Calculated properties

[r2SCAN] Hf4SnC2Bi in P-6m2, no. 187, neutral oxygen at an interstitial site (O(i)), supercell size: 32 atoms: electronic density of states near the Fermi level (within about 0.4 eV) = 0.347 states/eV per atom
[rev-vdW-DF2] Nb5B2As in Fmmm, neutral N interstitial, 32-atom cell, from the pure elements (remark: doubtful: it includes the strain energy of another functional's geometry): energy of formation = -0.50 eV
[HSE06] Zr4SeS in C2/m: calculated energy gap = 0.00 eV
[r2SCAN] Mg3Pd4In2 in P-3m1, no. 164, neutral indium vacancy defect (Vac(In)), supercell size: 36 atoms: mean outward displacement of first-shell atoms from the defect site = -0.047 Å, largest displacement of a host atom = 0.401 Å
[r2SCAN+D3(BJ)] ordered SnS1.5Te0.5 in Pm, no. 6, germanium substituting for tin (Ge(Sn)) (site 2 of 4), 1/8 substitution: electronic density of states near the Fermi level (within about 0.4 eV) = 0.168 states/eV per atom
[r2SCAN] Li2MnI5 in Cm: a-axis length = 11.34 Å, b lattice parameter = 9.213 Å, c lattice constant = 6.825 Å
[optPBE-vdW] iron disilicide in Cmce, no. 64, ruthenium substituting for iron (Ru(Fe)) (site 1 of 2), 1/8 substitution: calculated maximum bandgap in the neighbourhood of the Fermi energy = 0.707 eV, calculated energy of the lowest unoccupied state relative to the highest occupied state = 0.707 eV [lab value: undoped FeSi2 (beta (orthorhombic), Cmce): band gap = 0.81 eV (single crystal, 70 K, optical transmission)]
[r2SCAN+D3(BJ)] Hf5N4 in I4/m, (100) surface, 7.1 Å film: calculated energy gap = 0.00 eV
[PBEsol+DMFT] Cr2InSe4 in I41/amd, Al substituting for In, 1 in 4: maximum PM-phase persistent d-shell moment = 3.521 μ_B, largest equal-time local magnetic moment of any d shell = 3.705 μ_B
[PET-OMat-S (machine-learned potential)] Mg2Pb3Se3S2 in Imm2: volume = 25.5 Å³/atom
[r2SCAN] AuIn3SnSb in Pmm2, Bi substituting for Sn, 1 in 4: b lattice parameter = 4.634 Å, c lattice constant = 7.822 Å, average of the 8 shortest interatomic distances from the doping site = 3.243 Å, ΔV/V (per-atom volumes) = 0.875 %
[HSE06] tin arsenide, (100) slab, ~8 Å thick, outermost Sn replaced by Ga (remark: doubtful): electron work function = 4.64 eV
[rVV10] TlHCl2 in P2_1/m, no. 11: electron effective mass = 0.52 m0
[HSE06] ScAgCrWO8 in I-4m2, no. 119: mixing energy relative to ScAgCr2O8 and ScAgW2O8 in the I-4m2 structure = 39.84 meV atom⁻¹
[PET-OMat-S (machine-learned potential)] Ti2Cu3Si in P6_3/mmc, no. 194: elastic stiffness coefficient c44 = 73.09 GPa, Poisson's ratio (Voigt–Reuss–Hill average) = 0.266, polycrystalline longitudinal sound velocity = 6.086 km s⁻¹, isotropic aggregate VS = 3.437 km s⁻¹, Debye temperature from elastic constants = 477.9 K
[PBEsol] (110)-oriented W2Pt3Pd surface in Pmm2, no. 25, 6.8 Å thick film: electronic density of states near the Fermi level (within about 0.2 eV) = 0.688 states/eV per atom